| Formula | Space group | Case | Functional | Atomic volume [Å^3/atom] | experimental value |
|---|---|---|---|---|---|
| Si2C3 | Imma | at 9 GPa | PBEsol | 8.9 | - |
| ordered GaP0.25As0.75 | I-42m | - | LDA | 21.7 | - |
| epsilon-Ag3Sn | - | +0.75% uniaxial strain along [100] | PET-OMat-S (machine-learned potential) | 19.5 | unstrained Ag3Sn (Pmmn): volume 18.49 Å³/atom (diffraction) |
| NbMoCo6 | P-6m2 | -0.75% uniaxial strain along [0001] | PET-OMat-S (machine-learned potential) | 11.7 | - |
| BaAu2PbO4 | C2/m | +1.5% biaxial strain in the (001) plane | PBE | 20.5 | - |
| CdZn5S5Se | P3m1 | -1% biaxial strain in the (11-20) plane | MACE-MPA-0 (machine-learned potential) | 21.5 | - |
| hcp elemental iron | - | +1% biaxial strain in the (0001) plane | PET-MAD-S 1.6 (machine-learned potential) | 10.0 | unstrained Fe (Im-3m): volume 11.73 Å³/atom (diffraction) |
| InGaSe3 | R32 | - | LDA | 23.0 | - |
| L10 IrMn | P4/mmm | +1.2% biaxial strain in the (110) plane | SevenNet-l3i5 (machine-learned potential) | 13.1 | unstrained IrMn (P4/mmm): volume 13.53 Å³/atom (diffraction) |
| TaWAl10 | P312 | - | EAM (force field) | 16.8 | - |
| SnGe2C3 | Imm2 | - | PET-MAD-S 1.6 (machine-learned potential) | 13.2 | - |
| tetragonal hafnium(IV) oxide | - | +1% biaxial strain in the (001) plane | optB88-vdW | 11.2 | unstrained HfO2 (P21/c): volume 11.53 Å³/atom (diffraction) |